Calculated properties

| Formula | Space group | Case | Method | Result |
|---|---|---|---|---|
| In2V2O7 | #12 | - | DFT (r2SCAN) | bulk modulus 150 GPa |
| NbSeOF7 | #62 | - | r²SCAN+rVV10 | formation energy -2.6 eV per atom |
| FeCo14Ge | #123 | - | DFT (r2SCAN) | volume 11 Å³ per atom |
| CaTa3NbO11 | #182 | - | DFT (r2SCAN) | density 6.86 g/cm³; energy above competing phases 3 meV/atom; cohesive energy 7.14 eV/atom |
| MnCo2Ga4 | #166 | - | DFT (r2SCAN) | density 8.05 g/cm³; energy above competing phases -5 meV/atom; cohesive energy 3.65 eV/atom; states at Fermi level 0.35 per eV per atom |
| Sr24HfGe7O40 | #44 | - | r²SCANh | formation energy -2.8 eV per atom |
| LiTiVO4 | #95 | - | r²SCAN+U | magnetic moment 0.0 μB per atom |
| pseudocubic Si3P4 | #215 | - | DFT (r2SCAN) | bulk modulus 78 GPa |
| Ca2La2MgTi3O12 | #1 | - | DFT (r2SCAN) | electronic permittivity by r2SCAN 5.08 |
| Mo2(PO4)(P2O7) | #5 | - | r²SCAN+U | largest atomic moment 1.66 μB; magnetisation 0.00 T; lead of parallel spins over the best other order -11 meV per magnetic atom |
| LaAgBi2 | #129 | - | r²SCAN+rVV10 | density 9.83 g/cm³; energy above competing phases -33 meV/atom; cohesive energy 3.82 eV/atom; states at Fermi level 0.31 per eV per atom |
| LBO (LiB3O5) | Pna21 | - | DFT (r2SCAN) | depth of the self-trapped electron's level 4.08 eV; electron self-trapping energy 1.62 eV; self-trapping energy of an electron on a metal or metalloid 1.62 eV |
| Ba24TiMo7O48 | #1 | - | DFT (r2SCAN) | bulk modulus 91 GPa |
| B1 strontium oxide | - | - | G0W0@r²SCAN (with r²SCAN's spin-orbit coupling added) | calculated least direct gap by G0W0 with spin-orbit coupling 5.71 eV; calculated excess of the least direct gap over the band gap by G0W0 with spin-orbit coupling 0.11 eV |
| Ba2Sb2O7 | #74 | - | DFT (r2SCAN) | volume 15 Å³ per atom |
| InGeSe | #166 | - | r²SCAN+rVV10 | magnetic moment 0.0 μB per atom |
| Bi3B5O12 | #62 | - | hybrid DFT (HSE06) | calculated band gap 4.7 eV |
| Sc4C2S | Cmcm | - | r²SCAN+rVV10 | volume 15 Å³ per atom |
| Cd2Sb2O7 | Imma | neutral O vacancy | DFT (r2SCAN) | change of the net moment by a vacancy 0.00 μB |
| (NH4)2Mg3(SO4)3(OH)2·2H2O | #36 | - | a hybrid's calculation of manganese's light (HSE06 ΔSCF on r²SCAN+U's structure, scaled to measurement) | energy of Mn²⁺'s emission 2.017 eV |
| Fe48CuSn15 | #42 | - | DFT (r2SCAN) | shear modulus 51 GPa; Young's modulus 133 GPa |
| Mg8Cd15SnSe16S8 | #1 | - | HSEsol | magnetic moment 0.0 μB per atom |
| Cu2HgSnTe4 | I-42m | interstitial Na | the study of a defect (r²SCAN, against HSE06's band edges) | defect's formation energy in mid-gap, under the growth that favours it 0.71 eV; interstitial's formation energy in mid-gap, from its element -0.89 eV |
| AlTeI | #62 | (100) slab | r²SCAN+rVV10 | ionization energy 6.2 eV |